cubic perovskite SrTiO$_3$, -4.5% biaxial strain in the (001) plane
functional: DFT-HSE06
calculated direct gap E$_g$,dir: 3.644 eV
measured: unstrained SrTiO3 (cubic perovskite, Pm-3m): smallest direct gap = 3.75 eV

FePt$_3$B$_4$ in Cm
functional: DFT-PBE
electronic density of states near the Fermi level (within about 0.2 eV): 0.310 states/eV per atom
degree of spin polarisation around E$_F$: 20.85 %
largest atomic spin magnetic moment: 0.404 μ_B

Mn$_6$In$_2$CN in P4/mmm
functional: DFT (LDA)
electronic density of states near the Fermi level (within about 0.2 eV): 0.869 states/eV per atom
degree of spin polarisation around E$_F$: -30.25 %
largest atomic spin magnetic moment: 1.260 μ_B

MnCoNi4O8 in F-43m
functional: PBE+U
largest atomic spin magnetic moment: 4.000 μ_B

TaAsCl in R3m, at 0.5 GPa
functional: PBE+D3(BJ)
unit-cell parameter a: 3.076 Å
length of lattice vector c: 41.92 Å
density: 8.453 g/cm³
average nearest-neighbor distance ⟨d$_{NN}$⟩: 2.615 Å
minimum first-shell distance around Cl: 2.526 Å
maximum distance from Cl to its first-shell neighbors: 2.527 Å

beta′-AuZn, at 4 GPa
functional: DFT-PBE
calculated bandgap energy: 0.00 eV
measured: AuZn (CsCl type, Pm-3m) at ambient pressure: band gap = 0 eV (a metal, no gap)

Ta$_8$CN$_7$ in Pm
functional: DFT-r2SCAN
E$_{form}$: -0.88 eV per atom

Ga$_2$Al$_2$N$_3$As in P3m1
functional: DFT-PBE
average volume per atom: 13.5 Å3/atom

ThBi$_2$ in P4/nmm
functional: DFT-PBEsol
incompressibility: 72 GPa

LuIn$_3$ in Pm-3m, -3.6% biaxial strain in the (001) plane, other dimensions held
functional: DFT-PBEsol
calculated bandgap energy: 0.00 eV
measured: unstrained LuIn3 (Pm-3m): band gap = 0 eV (a metal, no gap)

K$_2$TaNbO$_6$ in P4/mmm, +1% biaxial strain in the (001) plane
functional: DFT-PBEsol
lattice strain Δd/d$_0$ of the (001) planes: -0.343 %

BaLaCo2O6 in P4/mmm, -2% biaxial strain in the (001) plane
functional: DFT-PBEsol
lattice strain Δd/d$_0$ of the (001) planes: 2.691 %

HfTi$_3$O$_8$ in C222, +1.5% biaxial strain in the (100) plane
functional: CHGNet 0.3.0 (machine-learned potential)
average volume per atom: 12.5 Å3/atom

W$_3$MoO$_{12}$ in Pmm2, +3% uniaxial strain along [010], other dimensions held
functional: DFT-PBEsol
remark: doubtful
energy difference ΔE with respect to the unstrained lattice: 12.68 meV atom⁻¹

ringwoodite (Mg$_2$SiO$_4$)
functional: DFT-PBEsol
relative energy E$_{rel}$ (reference: Pnma structure): 49.63 meV atom⁻¹

CoAg$_2$Al$_3$ in P3m1, spins ferromagnetic
functional: DFT-PBEsol
calculated bandgap energy: 0.00 eV